We ran HSE06 on orthorhombic C₇H₄N₂O₂ (space group P2₁2₁2₁) and found that its calculated least direct gap is 3.74 eV and its calculated band gap with spin-orbit coupling is 3.74 eV. When monoclinic SrFeO₃ (space group P2₁/m) is calculated with HSE06, the calculated least direct gap is 1.93 eV. We ran HSE06 on cubic Cs₂NaRuF₆ (space group Fm3̄m) and found that its calculated least direct gap is 2.72 eV. Experimentally, V2O3 (C2/c) has a band gap of 0.6 eV (at an unstated temperature). When orthorhombic V₂O₃ (space group Pbca) is calculated with HSE06, the calculated least direct gap is 2.20 eV. We ran HSE06 on tetragonal NaCaHCl₂ (space group P4/nmm) and found that its calculated least direct gap is 5.28 eV and its calculated band gap with spin-orbit coupling is 5.28 eV. When Rb2BaZn2Se4 (space group C2/m) is calculated with HSE06, the calculated least direct gap is 2.57 eV and the calculated band gap with spin-orbit coupling is 2.44 eV. When K2SrNp2O7 (space group I4/mmm) is calculated with HSE06, the calculated least direct gap is 3.09 eV. We ran r²SCAN+U on orthorhombic KCe₂Br₇ (space group Cmmm) and found that its calculated least direct gap is 2.05 eV. We ran r²SCAN on trigonal AgRhS₂ (space group P3m1) and found that its calculated least direct gap is 1.04 eV. When CaCr3O(PO4)3 (space group P21/m) is calculated with HSE06, the calculated least direct gap is 2.97 eV. When tetragonal ZrP₂S₈ (space group P4̄n2) is calculated with HSE06, the calculated least direct gap is 2.25 eV and the calculated band gap with spin-orbit coupling is 2.25 eV. We ran HSE06 on Cs2Zn3Se4 (space group Ibam) and found that its calculated least direct gap is 3.38 eV, its calculated band gap with spin-orbit coupling is 3.23 eV and its calculated least direct gap with spin-orbit coupling is 3.23 eV. We ran r²SCAN+rVV10 on Ba3Sb2Se7 (space group C2/c) and found that its calculated least direct gap is 1.48 eV and its calculated band gap with spin-orbit coupling is 1.42 eV. We ran HSE06 on Cs2KYCl6 (space group P21/c) and found that its calculated least direct gap is 6.78 eV and its calculated band gap with spin-orbit coupling is 6.73 eV. We ran r²SCAN on trigonal SrCrAtO₆ (space group P312) and found that its calculated least direct gap is 0.43 eV and its calculated band gap with spin-orbit coupling is 0.39 eV. We ran HSE06 on monoclinic Rb₂Ti₃O₇ (space group P2₁/m) and found that its calculated least direct gap is 4.76 eV and its calculated band gap with spin-orbit coupling is 4.68 eV.